Calculated properties

* TiTa<sub>2</sub>NiSi<sub>4</sub> in Pmm2, #25, at 3 GPa: DFT-PBEsol longest distance from Ti to its first shell of neighbours 2.864 Å, change in volume -1.817 %
* Al<sub>4</sub>As<sub>3</sub>Sb in R3m, #160, +2% uniaxial strain along [0001]: hybrid DFT (HSE06) calculated smallest direct gap 1.363 eV, hole mass (harmonic mean over directions) 0.267 m_e, energy relative to the unstrained cell 3.802 meV/atom, uniaxial stress, positive in tension 2.522 GPa
* CrWRh<sub>10</sub> in Cm, #8: WC density of states within about 0.4 eV of the Fermi level 1.106 states/eV per atom
* TlInSe in C2/m, #12: DFT (LDA) volume 27.8 Å³/atom
* TaVO<sub>4</sub> in Pmc2<sub>1</sub>, #26: DFT (r2SCAN) shear modulus (Hill average) 52.49 GPa, Young's modulus (Hill average) 134.6 GPa, largest spin moment on one atom 1.608 μB, Poisson's ratio (Hill average) 0.282, longitudinal speed of sound in a polycrystal 5.078 km/s, transverse speed of sound in a polycrystal 2.797 km/s
* MoSi<sub>4</sub>C<sub>5</sub> in R3m, #160, -1% biaxial strain in the (0001) plane: DFT (r2SCAN) strain normal to the (0001) plane 0.296 %
* SnBiSe<sub>3</sub> in R-3, #148: PBEsol+D3 (remark: doubtful: the gap is so narrow that the bands may be crossed or inverted) calculated smallest direct gap 0.034 eV
* Au<sub>2</sub>CdGeS<sub>4</sub> in Pmn2<sub>1</sub>, #31, +1.6% biaxial strain in the (100) plane: DFT-PBEsol calculated smallest direct gap 1.020 eV
* YSc<sub>4</sub>Ru<sub>5</sub> in P4/mmm, #123: MACE-MPA-0 (machine-learned potential) volume 17.3 Å³/atom
* CrPt<sub>4</sub>CoP in P4/mmm, #123: hybrid DFT (HSE06) density of states within about 0.2 eV of the Fermi level 0.333 states/eV per atom, spin polarisation near the Fermi level 30.88 %, largest spin moment on one atom 3.264 μB
* MnOsSi<sub>2</sub> in P2<sub>1</sub>, #4, at 12 GPa: mTASK net moment 0.75 μB/atom
* Cs<sub>4</sub>RbCuO<sub>2</sub>Se in P4/mmm, #123: DFT-PBEsol volume 33.7 Å³/atom
* Hf<sub>4</sub>MoWPb<sub>2</sub> in P4/mmm, #123, +3% biaxial strain in the (100) plane, other dimensions held: DFT-PBEsol (remark: doubtful) energy relative to the unstrained cell 27.43 meV/atom
* MnFe4Al3 in P4/mmm: PET-OMat-S (machine-learned potential) volume 11.6 Å³/atom
* Mg<sub>2</sub>Cd<sub>5</sub>Te<sub>7</sub> in R3m, #160, +2.25% biaxial strain in the (0001) plane: hybrid DFT (HSE06) strain normal to the (0001) plane -1.710 %
* Cu<sub>2</sub>MgCl<sub>4</sub> in C2, #5: DFT-PBEsol volume 21.5 Å³/atom
* Mg<sub>2</sub>Cd<sub>3</sub>Se<sub>4</sub>Te in Imm2, #44: DFT-PBEsol mean electron mass 0.11 m_e
* Mg2LaTaO6 in R-3: HSE06+BSE (remark: doubtful) binding energy of the lowest direct exciton 1.267 eV, energy of the lowest bright exciton 4.875 eV, refractive index at 589 nm with excitons 2.045
* Sc6MgZnO2 in Fm-3m, +0.8% biaxial strain in the (110) plane: HSEsol calculated band gap 0.00 eV
* EuAgTeF in P4/nmm: SevenNet-l3i5 (machine-learned potential) shear modulus (Hill average) 17.42 GPa, Young's modulus (Hill average) 46.21 GPa, elastic constant C11 78.32 GPa, elastic constant C12 31.40 GPa, elastic constant C13 33.81 GPa, elastic constant C33 51.77 GPa
* Y2V2O7 in Fd-3m, +2.25% biaxial strain in the (111) plane: DFT-PBEsol net moment 0.18 μB/atom
* Co<sub>2</sub>CuAl in P4/mmm, #123: MACE-MPA-0 (machine-learned potential) bulk modulus 157 GPa
* scheelite-type LuVO4 in I41/a: DSH calculated band gap 5.22 eV; vs experimental value: LuVO4 (I41/amd): band gap = 3.79 eV (normal-incidence reflectance maximum)
* Mo3VSe3Te5 in P3m1, at 6 GPa: MS1 net moment 0.07 μB/atom
* Ba2SrZr2TiO9 in P-3m1, on the lattice of Ba2SrZr2PbO9: DFT (r2SCAN) calculated smallest direct gap 3.004 eV
* Ni<sub>2</sub>AgPb in P4/mmm, #123: MVS density of states within about 0.4 eV of the Fermi level 0.569 states/eV per atom
* Nb<sub>2</sub>MoCrN<sub>4</sub> in P-6m2, #187: RPA@r2SCAN energy of formation -0.71 eV/atom
* Sn<sub>4</sub>Cd<sub>2</sub>STe<sub>5</sub> in P3m1, #156: hybrid DFT (HSE06) (remark: doubtful: it includes the strain energy of another functional's geometry) energy of formation -0.30 eV/atom
* Mg<sub>6</sub>Ni<sub>2</sub>Ag in P-3m1, #164: HSE12s calculated band gap 0.00 eV
* RuCu<sub>2</sub>Al<sub>4</sub> in Cmmm, #65: DFT-PBEsol elastic Debye temperature 519.6 K
* hexagonal close-packed Ar: r2SCAN+rVV10 (remark: doubtful) hole mass (harmonic mean over directions) 2.638 m_e
* C<sub>6</sub>H<sub>8</sub>B<sub>2</sub>Se<sub>4</sub> in P-1, #2: rVV10 shear modulus (Hill average) 5.28 GPa, Young's modulus (Hill average) 13.85 GPa, Poisson's ratio (Hill average) 0.311